According to r2SCAN, the (010) facet of Ag3O4 (silver(II,III) oxide) [P2_1/c] (t_film = 4.6 Å) has a mean density of states in a window of roughly ±0.2 eV centred on E_F of 0.732 states/eV per atom.
According to HSE06, Zn6S5Se [C222] has a calculated largest energy gap near the Fermi level of 3.071 eV and a calculated HOMO-LUMO energy gap ΔE_HL of 3.071 eV.
At the r2SCAN level, a N_O center (next to 6 Ba) in Ba3NiO5 [I4/mcm] (1/20 substitution) shows a substitutional energy of 4.57 eV.
According to SevenNet-0 (machine-learned potential), the (11-20) surface of CoPt3 [R-3m] (8.2 Å film) has an E_surf of 1.76 J/m².
At the r2SCAN+SOC level, a neutral Ca-on-Au antisite (site 1 of 3) in Ca6Au5Cu [Cmmm] (36-atom cell) shows a mean density of states in a window of roughly ±0.4 eV centred on E_F of 0.559 states/eV per atom.
At the r2SCAN level, MgGaAlO4 [C2/m] shows an a of 9.341 angstrom, a lattice parameter b of 2.824 angstrom and a c-axis length of 9.498 angstrom.
According to r2SCAN, Rb substituting for Ba (12-fold site) in Ba3SrNb2O9 [P-3m1] (1 in 9) has a substitutional energy of 4.82 eV.
According to r2SCAN, a Zn_Mg center in Ca2Mg3Pd [R-3m] (16.7% Zn substitution) has an a of 5.890 angstrom, a c-axis length of 14.18 angstrom, a doped-site bond distance d_avg, averaged over the 12 nearest neighbours of 3.155 angstrom and a change in average atomic volume of -4.165 %.
According to HSE06, a La_Ba center in BaZn5 [Cmcm] (1/4 substitution) has a mean density of states in a window of roughly ±0.4 eV centred on E_F of 0.330 states/eV per atom.
At the PBEsol level, the (11-20) surface of MoAlN2 [P3m1] (7.5 Å film) shows an electron work function of 3.66 eV.
At the PBEsol level, the (100) surface of Al5NP3As [Imm2] (7.5 Å film) shows an electron affinity (EA) of 4.24 eV.
According to HSE06, CsNa2TaSe3S [Cm] has a ΔE_f of -1.21 eV atom⁻¹.
According to vdW-DF-cx, Ru substituting for Fe in LiFeSn2O6 [C2/c] (1 in 4) (remark: not the ground state) has a total spin moment m_s of the cell of 16 μB and a largest local spin magnetic moment μ_spin of 4.005 μB.
According to HSE06, PdAuIn4 [P4/mmm] has a mean density of states in a window of roughly ±0.4 eV centred on E_F of 0.321 states/eV per atom.
At the r2SCAN+SOC level, the (110) surface of CdZnSSe [Pmn21] (14.0 Å film) shows a calculated band gap of 1.91 eV. In experiments on Cd0.5Zn0.5S0.5Se0.5 (wurtzite, P63mc), the band gap is 2.43 eV (film, 300 K, optical transmission).
According to LDA, a (0001) film of Sc3Rh2 (about 11 Å thick, with Hf for the outermost Sc) has an electron work function of 3.17 eV.
According to PET-OMat-S (machine-learned potential), the (10-10) surface of NbV5 [P-3m1] (7.4 Å film) has an E_surf of 2.42 J/m².
At the MS1 level, the (001) facet of Pb2CdS3 [Cmcm] (t_film = 11.7 Å) (remark: doubtful: it includes the strain energy of another functional's geometry) shows an E_surf of 0.13 J/m².
According to PET-OMat-S (machine-learned potential), the (110) facet of SrTl [Pm-3m] (t_film = 14.2 Å) has an E_surf of 0.37 J/m².
According to HSE06, ZrV6Mn2 [C2/m] has a mean density of states in a window of roughly ±0.4 eV centred on E_F of 0.733 states/eV per atom.
According to PBEsol, the (010) facet of Sc2AlNbO7 [Cm] (t_film = 13.3 Å) has a calculated lowest direct bandgap of 3.706 eV.
According to PBEsol, the (001) facet of PtNi2 [I4_1/amd] (t_film = 5.5 Å) has a mean nearest-neighbour distance of 2.491 angstrom, a vertical distance between the film's topmost and bottommost nuclei of 3.529 angstrom and a shortest nearest-neighbor distance of 2.471 angstrom.
According to PET-OMat-S (machine-learned potential), the (100) surface of SrScAgTe3 [P21/m] (16.2 Å film) has an E_surf of 0.45 J/m².
According to HSE06, V2ZnHg3Ga2 [Fmmm] has a calculated band gap of 0.00 eV.